Simulation summary

When Tm2O2S (No. 164) is calculated with DFT-HSE06 (remark: 4f levels left out), the computed direct band gap is 4.25 eV and the bandgap calculated with spin–orbit coupling (SOC) is 4.08 eV.
We ran r²SCAN+U on CaMnF5 (C2/c) and found that its computed direct band gap is 2.19 eV.
When Ag3PS4 (No. 31) is calculated with DFT-HSE06, the computed direct band gap is 2.25 eV. In the lab, it shows an optical gap of 2.43 eV (at room temperature, by diffuse reflectance).
We ran DFT-HSE06 on α-quartz-type BPO4 and found that its computed direct band gap is 9.59 eV.
When Mg4TeSe3 (No. 160) is calculated with DFT-HSE06, the computed direct band gap is 2.46 eV.
When CBrF3 (P21/c) is calculated with DFT-HSE06, the computed direct band gap is 6.52 eV.
We ran r²SCANh on ZnMoO4 (P2/c) and found that its computed direct band gap is 3.43 eV, its bandgap calculated with spin–orbit coupling (SOC) is 3.40 eV, its ρ is 5.76 g/cm³ and its energy above the convex hull of competing phases is -23 meV per atom. In the lab, ZnMoO4 (P2/c) shows a band gap of 3.22 eV (wolframite). In the lab, ZnMoO4 (P-1) shows a density of 4.34 g/cm³.
When InTe (R3m) is calculated with HSE06+D3, the computed direct band gap is 1.00 eV, the bandgap calculated with spin–orbit coupling (SOC) is 0.76 eV, the ρ is 5.94 g/cm³ and the energy above the convex hull of competing phases is -22 meV per atom. Experimentally, InTe (I4/mcm) has a band gap of 0.22 eV (polycrystal, optical absorption). Experimentally, InTe (tetragonal TlSe-type, I4/mcm) has a band gap of 0.4 eV (77 K, scanning tunnelling spectroscopy). Experimentally, InTe (tetragonal, I4/mcm) has a density of 6.29 g/cm³.
When Zn2GeSiN4 (P21) is calculated with DFT-HSE06, the computed direct band gap is 4.18 eV, the ρ is 5.52 g/cm³ and the energy above the convex hull of competing phases is 6 meV per atom.
We ran r²SCAN+U on Mo4O4(PO4)5 (No. 9) and found that its computed direct band gap is 1.25 eV.
When KNd2NbO6 (No. 14) is calculated with DFT-HSE06 (remark: 4f levels left out), the computed direct band gap is 5.30 eV and the bandgap calculated with spin–orbit coupling (SOC) is 5.21 eV.
When SrSn3Se4 (R-3m) is calculated with DFT-HSE06, the computed direct band gap is 0.45 eV.
We ran DFT-HSE06 on CaTa2O4 (No. 57) and found that its computed direct band gap is 2.49 eV, its bandgap calculated with spin–orbit coupling (SOC) is 2.10 eV, its ρ is 8.87 g/cm³ and its energy above the convex hull of competing phases is 25 meV per atom.
When CuBC4N4 (No. 215) is calculated with DFT-HSE06, the computed direct band gap is 4.95 eV, the ρ is 1.84 g/cm³ and the energy above the convex hull of competing phases is 510 meV per atom. In experiments on CuBC4N4 (P-43m), the density is 1.849 g/cm³ (from X-ray cell).
We ran DFT-HSE06 on Cs2PtAs2 (No. 63) and found that its computed direct band gap is 1.78 eV and its bandgap calculated with spin–orbit coupling (SOC) is 1.52 eV.
When K2ZrTe3 (No. 11) is calculated with DFT-HSE06, the computed direct band gap is 1.26 eV and the bandgap calculated with spin–orbit coupling (SOC) is 1.07 eV.
When K2ZnAlF7 (No. 74) is calculated with DFT-HSE06, the computed direct band gap is 7.72 eV.
We ran r²SCAN+rVV10 on KGaTe2 (No. 43) and found that its computed direct band gap is 1.91 eV.
We ran DFT-HSE06 on RbCu2(SO4)2(OH)·H2O (No. 8) and found that its computed direct band gap is 4.14 eV.
When Mg3HgS4 (No. 215) is calculated with DFT-HSE06, the computed direct band gap is 2.98 eV and the bandgap calculated with spin–orbit coupling (SOC) is 2.94 eV.
When SrPrCuSe3 (No. 62) is calculated with DFT-HSE06 (remark: 4f levels left out), the computed direct band gap is 1.82 eV.
When ZnO (F-43m) (no spin) is calculated with DFT-r2SCAN, the computed direct band gap is 1.13 eV. In the lab, ZnO (zinc blende, F-43m) shows a band gap of 3.27 eV.
We ran DFT-HSE06 on Mg2SnGeP4 (No. 82) and found that its computed direct band gap is 2.27 eV, its bandgap calculated with spin–orbit coupling (SOC) is 2.25 eV, its ρ is 3.22 g/cm³ and its energy above the convex hull of competing phases is 6 meV per atom.
When Sr2CuO2Cl (No. 166) is calculated with DFT-HSE06, the computed direct band gap is 4.28 eV and the bandgap calculated with spin–orbit coupling (SOC) is 4.14 eV.